As2O2Se in #139 by r²SCAN -> crystal density 6.081 g/cm^3, mean nearest-neighbour distance 2.290 Å, a-axis lattice constant 3.573 Å, unit-cell parameter c 11.16 Å, mean bond length between the As site and its 4 nearest neighbours 2.104 Å
PbHgSeTe in P-6m2 by r2SCAN+rVV10 -> crystal density 6.706 g/cm^3, mean nearest-neighbour distance 2.839 Å, a-axis lattice constant 4.933 Å, unit-cell parameter c 14.44 Å, mean bond length between the Pb site and its 4 nearest neighbours 2.930 Å
WCu4 in I4/mmm by r²SCAN -> crystal density 11.71 g/cm^3, mean nearest-neighbour distance 2.536 Å, a-axis lattice constant 2.606 Å, unit-cell parameter c 18.30 Å, mean bond length between the Cu site and its 12 nearest neighbours 2.582 Å
Mg4SSeTe2 in #156 by r²SCAN -> crystal density 3.332 g/cm^3, mean nearest-neighbour distance 2.600 Å, a-axis lattice constant 4.344 Å, unit-cell parameter c 14.13 Å, mean bond length between the Mg site and its 4 nearest neighbours 2.663 Å
Al2ZnGeO6 in #164 by r2SCAN+D3(BJ) -> crystal density 4.570 g/cm^3, mean nearest-neighbour distance 1.827 Å, a-axis lattice constant 2.960 Å, unit-cell parameter c 13.79 Å, mean bond length between the Al site and its 4 nearest neighbours 1.776 Å
Sn2W in #140 by r²SCAN -> crystal density 11.21 g/cm^3, mean nearest-neighbour distance 2.841 Å, a-axis lattice constant 6.792 Å, unit-cell parameter c 5.411 Å, mean bond length between the W site and its 10 nearest neighbours 2.868 Å
In3RuMg2 in #166 by r²SCAN -> crystal density 6.519 g/cm^3, mean nearest-neighbour distance 2.868 Å, a-axis lattice constant 5.799 Å, unit-cell parameter c 12.97 Å, average distance d_avg from In to the 12 nearest atoms 3.060 Å
AlGaNSb in #26 by r²SCAN -> crystal density 5.261 g/cm^3, mean nearest-neighbour distance 2.131 Å, a-axis lattice constant 3.685 Å, b 6.575 Å, unit-cell parameter c 6.057 Å, mean bond length between the N site and its 4 nearest neighbours 1.998 Å
Pb6ZnSTe6 in R3m by HSE -> crystal density 7.765 g/cm^3
LiPr2O3H in Immm by GGA-PBEsol -> crystal density 7.228 g/cm^3, mean nearest-neighbour distance 2.034 Å, a-axis lattice constant 3.424 Å, b 3.659 Å, unit-cell parameter c 12.39 Å, mean bond length between the Pr site and its 9 nearest neighbours 2.482 Å; vs measured: a = 3.51, b = 3.707, c = 12.727 Å (298 K, neutron powder diffraction, on the paper's own axes)
SnBa2OS3 in #71 by r²SCAN -> crystal density 4.930 g/cm^3, mean nearest-neighbour distance 2.581 Å, a-axis lattice constant 4.212 Å, b 5.047 Å, unit-cell parameter c 16.02 Å, mean bond length between the Sn site and its 2 nearest neighbours 2.106 Å
Y3MgCa2Te3Se3 in #8 by r²SCAN -> crystal density 5.123 g/cm^3, mean nearest-neighbour distance 2.900 Å, a-axis lattice constant 7.244 Å, b 12.52 Å, unit-cell parameter c 7.482 Å, conventional-cell β 108.8 deg